## eta2-AlCu (space group C2/m), -2.4% biaxial strain in the (001) plane
rev-vdW-DF2 results
density of states within about 0.2 eV of the Fermi level: 0.196 states/eV per atom

## BaFe2ZrO6 (barium iron zirconium oxide) (space group P4/mmm, #123)
SevenNet-l3i5 (machine-learned potential) results
remark: without LO-TO splitting
top optical phonon: 791 cm⁻¹

## PdCoGeSi (space group Pm, #6)
PBEsol results
density: 8.133 g/cm³
mean distance to the nearest neighbour: 2.336 Å
lattice constant a: 5.417 Å
lattice constant b: 3.309 Å
lattice constant c: 6.062 Å
β of the conventional cell: 90.43 °

## zinc-blende CdSe (space group F-43m), at 4 GPa
PBEsol results
lattice constant a: 5.958 Å
density: 6.011 g/cm³
mean distance to the nearest neighbour: 2.580 Å
shortest distance from Se to its first shell of neighbours: 2.580 Å
longest distance from Se to its first shell of neighbours: 2.580 Å
change in volume: -6.330 %
observed: CdSe (sphalerite, F-43m) at ambient pressure: a = 6.05 Å (298 K); CdSe (zinc blende, F-43m) at ambient pressure: density 5.66 g/cm³

## Co2CuPtAl4 intermetallic (space group P1, #1), uniaxial [001] strain of -0.8%
PBEsol results
volume: 13 Å³ per atom

## zinc-blende CdTe (space group F-43m), -4.5% uniaxial strain along [111]
LDA results
calculated smallest direct gap: 0.570 eV
observed: CdTe (F-43m): band gap 1.4 eV (p-type electrode)

## rock-salt YN (space group Fm-3m), +1.6% biaxial strain in the (001) plane, other dimensions held
PBEsol results
remark: doubtful: the gap is so narrow that the bands may be crossed or inverted
calculated smallest direct gap: 0.493 eV
observed: unstrained YN (Fm-3m): smallest direct gap 1.45 eV (powder, optical absorption edge)

## In2GaAlSe6 (indium gallium aluminum selenide), two-dimensional structure, biaxially strained in plane by +6%
GLLB-SC results
calculated smallest direct gap: 2.312 eV

## Rb2LiBiCl6 (rubidium lithium bismuth chloride) (space group P4/mmm, #123), keeping the Cs2LiBiCl6 lattice
LDA results
mean distance to the nearest neighbour: 2.734 Å
mean distance from the Rb site to its 17 nearest neighbours: 3.851 Å

## TiWNi3Al3 intermetallic (space group R3m, #160), applied [11-20]–[0001] shear of +1.2%
PBEsol results
density of states within about 0.2 eV of the Fermi level: 0.469 states/eV per atom
energy relative to the unstrained cell: 0.294 meV/atom
shear stress: 0.601 GPa

## CoPd intermetallic (space group P4/mmm, #123), ferromagnetic (110) planes stacked antiferromagnetically
PBEsol results
net moment: 0.0 μB per atom
observed: CoPd (phase not stated): saturation moment per atom 1.16 μB

## TiSSe, two-dimensional structure, keeping the SnSSe lattice
HSE06 results
calculated band gap: 1.1 eV

## WReS2Te2 (space group P-6m2, #187)
vdW-DF-C09 results
density of states within about 0.2 eV of the Fermi level: 0.302 states/eV per atom

## Sc8AlInN10 (scandium aluminum indium nitride) (space group P2/m, #10), ε_biax = +4.5% in the (001) plane, all other strains zero
LDA results
remark: doubtful: the gap is so narrow that the bands may be inverted
hole mass (harmonic mean over directions): 0.557 m_e

## MgLi2Sn intermetallic (space group Fm-3m, #225)
PBE results
lattice constant a: 6.687 Å
density: 3.485 g/cm³
mean distance to the nearest neighbour: 2.896 Å
observed: a = 6.764 Å

## Fe2PtPd intermetallic (space group P4/mmm, #123)
WC results
net moment: 1.6 μB per atom

## MgI2 (magnesium iodide), two-dimensional structure
PBE results
ionization potential: 6.5 eV

## PtCoNi6 intermetallic (space group P4/mmm, #123)
PBE results
energy of formation: 0.0 eV per atom

## CdInAlO4 (cadmium indium aluminum oxide) (space group R3m, #160), uniaxial [0001] strain of -1%
PET-OMAD-S (machine-learned potential) results
volume: 12 Å³ per atom

## Sc3C2Cl (space group P-3m1, #164)
SevenNet-0 (machine-learned potential) results
energy of formation: -1.1 eV per atom

## InPO4 (space group P3_121, #152), applied [1-100]–[11-20] shear of +1.5%
HSE06@PBE results
calculated band gap: 5.0 eV
observed: unstrained InPO4 (orthorhombic, Cmcm): band gap 4.5 eV

## MgZn4O5 (space group R3m)
r2SCAN results
remark: doubtful: it includes the strain energy of another functional's geometry
energy of formation: -1.9 eV per atom

## W2Mo3 (space group C2/m)
r2SCAN results
lattice constant a: 9.999 Å
lattice constant b: 3.160 Å
lattice constant c: 7.071 Å
density: 13.78 g/cm³
mean distance to the nearest neighbour: 2.735 Å
β of the conventional cell: 135.0 °

## AuSiAs (space group F-43m, #216), keeping the NiSiAs lattice
PBEsol results
lowest optical phonon at the zone centre (negative if imaginary): 245.2 cm⁻¹